Computed values

Compound, Symmetry, Case, observed, Theory, Remark, Result
beta-molybdenum disilicide, -, -, -, HSE, -, computed widest DOS gap near the Fermi level EF 0.547 eV; computed electronic gap between occupied and empty levels 0.547 eV
scheelite-type strontium molybdate, -, "point defect Rh_Mo, 25% Rh", -, HSE, -, computed widest DOS gap near the Fermi level EF 1.692 eV; computed electronic gap between occupied and empty levels 1.692 eV; total spin magnetic moment of the cell 1 μB; highest spin moment of any atom 0.400 μB
ilmenite-type nickel titanium oxide, -, "point defect Mn_Ti, 12.5% Mn", -, vdW-DF-cx, not the ground state, computed widest DOS gap near the Fermi level EF 0.612 eV; computed electronic gap between occupied and empty levels 0.612 eV
Zn2Sn2P3Sb, "C2, no. 5", "point defect Si_Sb, 1 in 4", -, r²SCAN, -, computed widest DOS gap near the Fermi level EF 0.640 eV; computed electronic gap between occupied and empty levels 0.000 eV
ilmenite-type cadmium metastannate, -, "point defect Br_O, 1 in 24", "undoped CdSnO3 (ilmenite, R-3): band gap 3.07 eV", MGGAC, -, computed widest DOS gap near the Fermi level EF 1.907 eV; computed electronic gap between occupied and empty levels 0.000 eV
Tl2PbHfSe4, "C2/c, no. 15", -, -, revM06, -, computed widest DOS gap near the Fermi level EF 2.360 eV; computed electronic gap between occupied and empty levels 2.360 eV
MgPb3Sn2Se6, "P3m1, no. 156", -, -, r²SCAN, -, computed widest DOS gap near the Fermi level EF 0.204 eV; computed electronic gap between occupied and empty levels 0.204 eV
titanite-type CaGe2O5, C2/c, "Au substituting for Ge (4-fold site), 1 in 8", -, HSE, -, computed widest DOS gap near the Fermi level EF 1.407 eV; computed electronic gap between occupied and empty levels 1.407 eV; total spin magnetic moment of the cell 1 μB; highest spin moment of any atom 0.245 μB
MgP2, "P43212, no. 96", -, -, r²SCAN+rVV10, -, computed widest DOS gap near the Fermi level EF 1.604 eV; computed electronic gap between occupied and empty levels 1.604 eV
Hf3Zr2S5Se5, "P3m1, no. 156", -, -, DD-RSH-CAM, -, computed widest DOS gap near the Fermi level EF 1.345 eV; computed electronic gap between occupied and empty levels 1.345 eV
Ca3Mg2Cu2As4, "P-3m1, no. 164", "point defect Ag_Cu, 1 in 6", -, r²SCAN0, -, computed widest DOS gap near the Fermi level EF 1.769 eV; computed electronic gap between occupied and empty levels 1.769 eV
PH4I, P4/nmm, "Sb substituting for P, 1 in 8", -, HSE06+D3(BJ), -, computed widest DOS gap near the Fermi level EF 4.734 eV; computed electronic gap between occupied and empty levels 4.734 eV
zinc-blende GaAs, -, "Br substituting for As, 1 in 27", "undoped GaAs (zincblende, F-43m): band gap 1.42 eV (300 K, spectroscopic ellipsometry)", HSE, -, computed widest DOS gap near the Fermi level EF 1.097 eV
Ba4N2FBr, "R-3m, no. 166", "point defect O_N, 1 in 8", -, HSE, -, computed widest DOS gap near the Fermi level EF 1.703 eV; computed electronic gap between occupied and empty levels 0.000 eV
monoclinic wolframite-type copper(II) tungstate, -, "point defect Y_W, 1 in 4", "CuWO4 (phase not stated): band gap 2.3 eV (approximate, n-type)", HSE, not the ground state; doubtful, computed widest DOS gap near the Fermi level EF 1.215 eV
InSiTe3, "P-31m, no. 162", "point defect P_Te, 1 in 18", -, DFT-LDA, -, computed widest DOS gap near the Fermi level EF 0.261 eV; computed electronic gap between occupied and empty levels 0.000 eV
willemite (zinc silicate), -, "point defect Au_Zn (site 1 of 2), 1 in 12", "undoped Zn2SiO4 (willemite, R-3): band gap 5.4 eV", r²SCAN, -, computed widest DOS gap near the Fermi level EF 2.122 eV; computed electronic gap between occupied and empty levels 0.622 eV
Mg2SiO4, Fd-3m, "Se substituting for O, 1 in 16", "undoped Mg2SiO4 (forsterite, Pnma): band gap 7.8 eV", DD-RSH-CAM, -, computed widest DOS gap near the Fermi level EF 5.431 eV; computed electronic gap between occupied and empty levels 5.431 eV
WMoSSe3, "Pmm2, no. 25", "neutral point defect S_Se (site 2 of 3), 48-atom cell", -, GFN1-xTB (tight binding), doubtful: it relaxed to a cell whose proportions differ from the given one's by over 8%, computed widest DOS gap near the Fermi level EF 1.256 eV; computed electronic gap between occupied and empty levels 1.256 eV
MgAg2GeTe4, "I-42m, no. 121", "neutral point defect Mg_Ge, 32-atom cell", -, HSE, doubtful, computed widest DOS gap near the Fermi level EF 0.465 eV
Cs3RhF6, "R-3, no. 148", "neutral point defect Va_F, 30-atom cell", -, WC, -, computed widest DOS gap near the Fermi level EF 0.856 eV; computed electronic gap between occupied and empty levels 0.856 eV
perovskite potassium tantalum oxide, -, "point defect As_Ta, 1 in 8", "undoped KTaO3 (perovskite, Pm-3m): band gap 3.5 eV (approximate)", GGA-PBEsol, -, computed widest DOS gap near the Fermi level EF 1.387 eV; computed electronic gap between occupied and empty levels 1.387 eV
Ga4P2AsSb, "P-4m2, no. 115", "neutral point defect As_Ga (next to 2 P and 2 Sb), 32-atom cell", -, HSE, -, computed widest DOS gap near the Fermi level EF 0.287 eV; computed electronic gap between occupied and empty levels 0.287 eV
Cs3Ag2Cl3Br2, Fmmm, "I substituting for Cl (next to 6 Cs), 1 in 9", -, optB88-vdW, -, computed widest DOS gap near the Fermi level EF 1.771 eV; computed electronic gap between occupied and empty levels 1.771 eV
KNa2AsS4, "I-42m, no. 121", "neutral point defect Va_As, 32-atom cell", -, HSE, -, computed widest DOS gap near the Fermi level EF 1.010 eV; computed electronic gap between occupied and empty levels 0.430 eV; total spin magnetic moment of the cell 1 μB; highest spin moment of any atom 0.112 μB
hexagonal magnesium boron nitride, -, "point defect Nb_Mg (3-fold site), 1 in 24", -, PBE0, "doubtful: the moment doesn't fit the electron count, so bands are partly filled on this k-mesh", computed widest DOS gap near the Fermi level EF 1.421 eV; computed electronic gap between occupied and empty levels 0.000 eV; total spin magnetic moment of the cell 2 μB; highest spin moment of any atom 0.938 μB
Bi2WO6, P42/mnm, -, -, HSE, -, computed widest DOS gap near the Fermi level EF 2.380 eV; computed electronic gap between occupied and empty levels 2.380 eV
SnGe2STe2, "Pm, no. 6", "point defect Bi_Sn (next to 3 S and 3 Te), 1 in 4", -, HSE, -, computed widest DOS gap near the Fermi level EF 0.415 eV; computed electronic gap between occupied and empty levels 0.000 eV
ordered GaAs0.4Sb0.6, "Cm, no. 8", "neutral point defect Va_As (site 1 of 2), 30-atom cell", -, HSE, -, computed widest DOS gap near the Fermi level EF 0.276 eV; computed electronic gap between occupied and empty levels 0.000 eV
In3Ga2Al3As8, "Cm, no. 8", "point defect Sn_Al (site 1 of 3), 1 in 9", -, HSE, -, computed widest DOS gap near the Fermi level EF 0.978 eV; computed electronic gap between occupied and empty levels 0.000 eV
Re2SeTe3, P-1, "neutral O interstitial, 36-atom cell", -, MGGAC, -, computed widest DOS gap near the Fermi level EF 0.858 eV; computed electronic gap between occupied and empty levels 0.858 eV
Ge3Si, I-42d, "neutral Si interstitial, 64-atom cell", -, optB88-vdW, -, computed widest DOS gap near the Fermi level EF 0.294 eV; computed electronic gap between occupied and empty levels 0.000 eV